orthorhombic SiC [Pmm2, no. 25], Ga on the C site (next to 4 C), under +2.4% of biaxial strain in the (010) plane, 1 in 16 | GFN1-xTB (tight binding) | electronic DOS in a window of about ±0.4 eV centered on the Fermi energy 0.136 states/eV per atom
orthorhombic ordered MnSe0.75Te0.25 [Amm2, no. 38] | SevenNet-0 (machine-learned potential) (remark: doubtful: it includes the strain energy of another functional's geometry) | formation energy -0.3 eV/atom
trigonal Zn6S2Se3Te [P3m1, no. 156], Sb on the Se site (site 1 of 3), 1 in 9 | DFT-LDA (remark: doubtful: it includes the strain energy of another functional's geometry) | substitutional energy 2.3 eV
TaCd3 [P4/mmm], W substituting for Ta, under +0.5% of biaxial strain in the (001) plane, 1 in 8 | WC | electronic DOS in a window of about ±0.4 eV centered on the Fermi energy 0.365 states/eV per atom
NaCl-type KH(110) slab, 7.9 Å film | HSE | calculated band-gap energy 3.2 eV
cubic Co3Fe [Pm-3m, no. 221] | PET-OMat-S (machine-learned potential) | average volume per atom 11 Å3/atom
stishovite (SiO2) [P42/mnm] | r²SCAN | calculated band-gap energy 6.2 eV [experiment: optical gap = 8.75 eV (single crystal, 290 K, optical absorption threshold)]
monoclinic MgSiO3(100) slab [C2/m, no. 12], 6.2 Å film | DFT-LDA (remark: doubtful: it includes the strain energy of another functional's geometry) | surface energy γ 0.5 J/m2
monoclinic CdZnNb2O7 [C2, no. 5] | GGA-PBE | average volume per atom 15 Å3/atom
GeBiInTe4, Pb on the Bi site in a sheet, under +1% of biaxial strain in its plane, 1 in 4 | PBE0 (remark: doubtful: the run may have ended in a false, metastable or unconverged electronic or spin state) | calculated maximum bandgap in the neighbourhood of the Fermi energy 0.719 eV | calculated ε(lowest unoccupied) − ε(highest occupied) 0.000 eV | total magnetization of the cell 1 Bohr magnetons | maximum local spin moment 0.065 Bohr magnetons
cubic NaSb2 [Fd-3m, no. 227], neutral Na vacancy, 48-atom cell, Sb-rich | r²SCAN (remark: doubtful: the cell's symmetry or starting geometry may have kept it from a lower structure) | defect formation enthalpy ΔHf 0.8 eV
trigonal YScInN3 [P3m1, no. 156] | GGA-PBE | bulk modulus K 170 GPa
Sc2Ge2Se2S3 [P3m1] | DFT-LDA | formation energy -1.2 eV/atom
hexagonal LiAuSn(10-10) slab [P6_3/mmc, no. 194], 12.3 Å film | GGA-PBE | work function 4.6 eV
zinc-blende GeC [F-43m], As substituting for C, 1 in 16 | PBE0 | calculated maximum bandgap in the neighbourhood of the Fermi energy 1.610 eV | calculated ε(lowest unoccupied) − ε(highest occupied) 0.000 eV
K2PtCl6-type Rb2TiCl6(111) slab, 5.9 Å film | GGA-PBE | surface energy γ 0.1 J/m2
B2 CoAl [Pm-3m], (110) surface, 6.0 Å film | GGA-PBEsol | electronic DOS in a window of about ±0.2 eV centered on the Fermi energy 0.864 states/eV per atom
monoclinic ordered Zr0.5Ti0.5S2(010) slab [P2_1/m, no. 11], 5.5 Å film | r²SCAN | ionization potential (IP) 6.3 eV
calcite-type CdCO3 | PBEsol+D3(BJ) | calculated band-gap energy 2.9 eV
Zr2TiSe6 [C2/m], sheet, 1 layer | DFT-LDA | electron affinity χ 5.6 eV
Ca2Au2Pb [P4/mbm], (100) surface, 7.8 Å film | GGA-PBE | work function 2.7 eV
monoclinic ZrSnS4 [P2/m, no. 10], two-dimensional crystal, 2 layers | PBE+D3(BJ) (remark: doubtful: the gap is so narrow that the bands may be inverted) | CBM effective mass 0.36 m₀
orthorhombic ordered CuSe0.5Te0.5 [Pmm2, no. 25], two-dimensional crystal, 1 layer | revPBE+D3(BJ) | calculated band-gap energy 0.0 eV
orthorhombic ordered Mg0.8Zn0.2O(001) slab [Immm, no. 71], 22.4 Å film | GGA-PBEsol | ionization potential (IP) 4.6 eV